Calculated properties

According to PET-OMAD-S (machine-learned potential), Ti4B3C (Pm) ((001) biaxial strain, ε = +0.8%) has a volume per atom of 10 Å^3/atom. According to rev-vdW-DF2, TeMoO6 (Amm2) has a volume per atom of 12 Å^3/atom. According to PET-MAD-S 1.6 (machine-learned potential), chalcopyrite zinc tin phosphide has a volume per atom of 23 Å^3/atom. In experiments on NbRh (P4/mmm), the volume is 15.38 Å³/atom (diffraction). At the PET-OMat-S (machine-learned potential) level, NbRh intermetallic (P4/mmm) shows a volume per atom of 16 Å^3/atom. According to DFT-PBEsol, LiNaB2F8 (Amm2) has a volume per atom of 11 Å^3/atom. As measured, unstrained TiO2 (P42/mnm) has a volume of 10.40 Å³/atom (diffraction). According to Buckingham (force field), rutile TiO2 (P42/mnm) (+0.5% biaxial strain in the (001) plane) has a volume per atom of 10 Å^3/atom. Experiment gives BN (F-43m) a volume of 5.91 Å³/atom (diffraction). At the rVV10 level, boron nitride (BN) (Fmm2) shows a volume per atom of 9 Å^3/atom. When Na3OCl (Pm-3m) is measured, the volume is 18.18 Å³/atom (diffraction). At the DFT-PBEsol level, antiperovskite Na3OCl shows a volume per atom of 18 Å^3/atom. According to MACE-MPA-0 (machine-learned potential), strontium calcium hafnium oxide (Sr2CaHf3O9) (P4/mmm) (pressure: 4.5 GPa) has a volume per atom of 14 Å^3/atom. According to DFT-PBE, hafnium titanium oxide (Hf2TiO6) (Immm) has a volume per atom of 10 Å^3/atom. At the DFT-PBEsol level, AgBSi (P63/mmc) shows a volume per atom of 14 Å^3/atom. According to DFT-r2SCAN, TiMo4 intermetallic (R-3m) has a volume per atom of 16 Å^3/atom. According to PET-MAD-S 1.6 (machine-learned potential), HfZr4N5 (I4/m) has a volume per atom of 12 Å^3/atom. At the DFT-r2SCAN level, Sn3S2Se (P-3m1) shows a volume per atom of 25 Å^3/atom. According to PET-MAD-S 1.6 (machine-learned potential), tungsten molybdenum oxide (WMoO6) (P4mm) ((001) biaxial strain, ε = -1%) has a volume per atom of 14 Å^3/atom. As measured, HfN (Fm-3m) has a volume of 11.53 Å³/atom (diffraction). According to DFT-PBEsol, rock-salt hafnium nitride (remark: doubtful) has a volume per atom of 11 Å^3/atom. Experimentally, GeZrO4 (I41/a) has a volume of 10.41 Å³/atom (diffraction). At the DFT-PBEsol level, GeZrO4 (R-3m) shows a volume per atom of 10 Å^3/atom. According to DFT-PBEsol, ZnCd2S2Se (Imm2) has a volume per atom of 24 Å^3/atom. At the DFT-PBE level, Ni3PdGeSi3 (Pm) (pressure: 16 GPa) shows a volume per atom of 12 Å^3/atom. As measured, LaBr3 (P63/m) has a volume of 30.98 Å³/atom (diffraction). At the DFT-PBE level, hexagonal lanthanum bromide shows a volume per atom of 32 Å^3/atom. According to rigid-ion Morse (force field), magnesium zinc oxide (Mg6ZnO7) (R-3m) ((11-20) biaxial strain, ε = -0.5%) has a volume per atom of 9 Å^3/atom. According to DFT-PBEsol, TaW4Mo3 intermetallic (Cmmm) (ε_[010] = +2%, uniaxial) has a volume per atom of 16 Å^3/atom. According to DFT-PBE, titanium arsenide (TiAs) (Fm-3m) ((001) biaxial strain, ε = -4.5%) has a volume per atom of 16 Å^3/atom. According to PBE+D3(BJ), Pt3S2Se4 (Cm) has a volume per atom of 19 Å^3/atom.